Computed values

According to r²SCAN, W5Se6Te4 (P-3m1, #164) (remark: doubtful: it includes the strain energy of another functional's geometry) has an enthalpy of formation of -0.13 eV/atom. According to PBEsol+DMFT, CdPt4PdSb (P4/mmm, #123) has a largest local d moment surviving at long times in the paramagnet of 0.012 μ_B, a maximum instantaneous local moment of a d shell of 0.647 μ_B and a QP mass enhancement of 1.005. According to r²SCAN, LaAu (Pm-3m) has a longitudinal acoustic velocity (polycrystalline average) of 3.071 km/s, a polycrystalline transverse sound velocity of 1.365 km/s and a Debye temperature derived from elastic moduli of 153.3 K. According to GGA-PBEsol, B1 tantalum(IV) carbide has a volume per atom of 11.0 Å^3/atom. Measurements on it find a volume of 11.04 Å³/atom (diffraction). At the r²SCAN level, LaAlS3 (R-3c, #167) (ε_[1-100] = -3%, uniaxial) shows a computed lowest direct bandgap of 1.784 eV. At the rev-vdW-DF2 level, Hf3TiS6Se2 (C2/m, #12) shows an enthalpy of formation of -1.55 eV/atom. According to LC-ωPBE, GdZnAsO (P4/nmm) has a computed band-gap energy of 6.15 eV. According to LDA, PbVS3 (Cmc21, #36) (spin-polarized, FM) has a maximum local spin moment of 0.793 μ_B. At the GGA-PBEsol level, MoRh (P4/mmm, #123) (ε_biax = -0.8% in the (001) plane) shows a D(E) averaged from about 0.2 eV below to about 0.2 eV above E_F of 0.522 states/eV per atom, a Fermi velocity averaged over the Fermi surface of 7.322 10⁵ m/s, a strain-induced change in total energy of 2.901 meV/atom and a ⟨σ_∥⟩ (tension positive) of -4.072 GPa. At the AM05 level, NiFe3O6 (Cmmm) (-4.5% uniaxial strain along [001]) shows a total magnetic moment per atom of 0.40 Bohr magnetons per atom. According to MACE-MPA-0 (machine-learned potential), TiRh5 (Cmmm) (remark: without LO-TO splitting) has a highest phonon wavenumber at q = 0 (without LO–TO splitting) of 210 cm⁻¹. At the GGA-PBEsol level, YbRuSe3 (Pnma) shows an arithmetic mean of the Voigt and Reuss shear moduli of 30.79 GPa, a polycrystalline Young's modulus (Hill) of 82.25 GPa, a ν_H of 0.336, a longitudinal acoustic velocity (polycrystalline average) of 3.805 km/s, a polycrystalline transverse sound velocity of 1.893 km/s and a Debye temperature derived from elastic moduli of 233.9 K. At the GGA-PBEsol level, HfNb3Si2Ge2 (Pm, #6) (sheared by +3.6% between the [001] and [010] axes) shows a D(E) averaged from about 0.2 eV below to about 0.2 eV above E_F of 0.562 states/eV per atom, a strain-induced change in total energy of 8.653 meV/atom and a shear stress τ of 4.804 GPa. According to r²SCAN, BaAuAg (C2/m, #12) (at the lattice parameters of SrAuAg) has a computed band-gap energy of 0.00 eV. At the GGA-PBEsol level, Hf3MnPd12 (P4/mmm) shows a total magnetic moment per atom of 0.27 Bohr magnetons per atom. According to GGA-PBEsol, CsRbAg2Br6 (I-4m2, #119) (remark: doubtful: the k-mesh, or the interpolation on it, may be too coarse) has an a-axis length of 7.540 Å, a unit-cell edge length c of 10.62 Å, a theoretical density of 5.026 g/cc and an average nearest-neighbor distance of 2.860 Å. At the MACE-MPA-0 (machine-learned potential) level, ZrRhAu (I4mm) shows a bulk modulus of 138 GPa. According to SCAN+rVV10, Sc5RhAu4 (P4/mmm) has a D(E) averaged from about 0.2 eV below to about 0.2 eV above E_F of 0.545 states/eV per atom. At the HSE06+D3 level, O (P42/mnm) (at 8 GPa) shows a total magnetic moment per atom of 1.00 Bohr magnetons per atom. At the GGA-PBEsol level, Ba2CoB2O6 (R-3m, #166) (ε_biax = +1.2% in the (0001) plane) shows a volume per atom of 12.2 Å^3/atom. At the r²SCAN level, Sr2LiAuP2 (Pmm2, #25) shows a volume per atom of 22.9 Å^3/atom. At the LDA level, BiAlB2O6 (C2, #5) (sheared by +2.25% between the [100] and [010] axes) shows an effective mass of electrons of 0.84 mₑ. At the TPSS level, Rb3Cl2Br (P-3m1, #164) (remark: doubtful) shows a hole eff. mass (directional harmonic avg.) of 2.663 mₑ. At the HSE06 level, LaTaN2O (P3221) shows a computed band-gap energy of 2.24 eV. When LaTaN2O (phase not stated) is measured, the optical gap is 2.0 eV (powder, diffuse reflectance onset).